Calculated properties

crystal	space group	case	method	remark	result	observed
LiBa2Ge3	P6/mmm	-	r²SCAN	-	B_0 40 GPa	-
V2Au3P3	No. 166	-	r2SCAN+rVV10	-	enthalpy of formation -0.39 eV atom⁻¹	-
thiospinel CuTi2S4	-	-	r²SCAN	-	B_0 100 GPa	-
Ni2O(AsO4)	C2/c	-	r2SCAN+U	-	B_0 113 GPa	-
LiTiO2	No. 227	-	r²SCAN	-	magnetic moment 0.00 μ_B/atom	-
TaPtCu	No. 40	-	r²SCAN	-	shear modulus 76 GPa; Young's modulus 207 GPa	-
VOF3	No. 44	-	a learned potential, on a structure that the potential relaxed and DFT didn't	-	equilibrium volume V_0 from ML force field relaxation only (no DFT relaxation) 12.84 Å³/atom; MLIP formation energy (MLIP-relaxed structure, no DFT relaxation) -2.647 eV atom⁻¹; ML-potential decomposition energy (negative if stable, structure relaxed by the potential and not by DFT) 41 meV per atom	VOF3 (P21/c): volume 13.02 Å³/atom (183 K, diffraction)
Cu2O(SeO4)	No. 70	-	r²SCAN	-	average volume per atom 12.0 Å³/atom	-
Zn3BN3	No. 161	-	r²SCAN	-	magnetic moment 0.00 μ_B/atom	-
CoO	No. 12	transition: Curie	r2SCAN+U linear response, Monte Carlo	-	Curie temperature from linear response 262 K	-
BeMn3O4	No. 121	-	r2SCAN+U	-	crystallographic density D_x 4.39 g/cc; ΔE vs. competing phases 58 meV per atom	-
CrIr2O7	No. 71	-	r2SCAN+rVV10	the magnetic order is undecided	largest atomic magnetic moment 0.89 Bohr magnetons; magnetization 0.14 T; magnitude of the spin polarisation P at the Fermi energy 20 %; energetic preference for ferromagnetism over the lowest-lying alternative ordering 0.0 meV per magnetic atom	-
La5YGe4	No. 148	-	r²SCAN	-	crystallographic density D_x 5.98 g/cc; ΔE vs. competing phases 44 meV per atom; energy of cohesion 4.81 eV atom⁻¹; total DOS at the Fermi energy 0.40 per eV per atom	-
α-BiTaO4 (010)	-	-	r²SCAN	-	surface energy σ 0.73 J/m2	-
Fe2AlIrO6	No. 58	-	r²SCAN	-	net magnetization μ₀M with unconstrained spin directions 0.00 T; net magnetisation per magnetic atom with non-collinear spins allowed 0.00 Bohr magnetons	-
Ca2MgFeSi4O12	C2	-	r2SCAN+U	-	E(lowest collinear) − E(spin spiral) 0.0 meV per magnetic atom; deviation from collinearity of the nearest mutually rotated spins in the spin spiral 0.00 °; twist rate of the spin spiral 0 ° per nm	-
Ta3Te	P4/nmm	-	r²SCAN	-	magnetic moment 0.00 μ_B/atom	-
FeAl2	No. 70	nonmagnetic calculation	r²SCAN	-	enthalpy of formation -0.18 eV atom⁻¹	FeAl2 (P-1): formation enthalpy -81.46 kJ/mol (298 K)
CrRuPt4	No. 47	-	GGA-PBEsol	-	crystallographic density D_x 18.15 g/cc; ΔE vs. competing phases 37 meV per atom; total DOS at the Fermi energy 1.03 per eV per atom	-
La2ScAlO6	No. 14	-	r²SCAN	-	crystallographic density D_x 6.12 g/cc; ΔE vs. competing phases 17 meV per atom; energy of cohesion 6.96 eV atom⁻¹	-
Ti6Ge	No. 11	-	r²SCAN	-	crystallographic density D_x 5.15 g/cc; ΔE vs. competing phases 50 meV per atom; energy of cohesion 4.81 eV atom⁻¹; total DOS at the Fermi energy 0.70 per eV per atom	-
CuCoScF7	No. 14	-	r2SCAN+U	-	enthalpy of formation -2.91 eV atom⁻¹	-
VMoO5	No. 31	-	r2SCAN+rVV10	-	average volume per atom 12.8 Å³/atom	VMoO5 (P4/n): volume 13.30 Å³/atom (diffraction)
BaHg2(AsO4)2	No. 2	-	HSE	-	calculated minimum vertical gap between the valence and conduction bands 2.64 eV	-
TiTa3C	No. 11	-	GGA-PBEsol	-	magnetic moment 0.00 μ_B/atom	-
Ba3(AsO4)2 (0001)	No. 166	-	r²SCAN	-	surface energy σ 0.51 J/m2	-
Nb4Fe7Ge	No. 164	-	r²SCAN	-	B_0 173 GPa	-
SrCa2LaLuFe2Nb2As2N6S	No. 107	-	r²SCAN	-	average volume per atom 16.5 Å³/atom	-
GaTi2SiN5	C2221	-	r²SCAN	-	average volume per atom 10.3 Å³/atom	-
Bi2MnSnS6	No. 14	-	r2SCAN+rVV10	-	average volume per atom 23.0 Å³/atom	-
Sr4SiSe2	P21/m	-	r²SCAN	-	enthalpy of formation -1.49 eV atom⁻¹	-
IrWSe5	No. 147	-	r2SCAN+rVV10	-	enthalpy of formation -0.36 eV atom⁻¹	-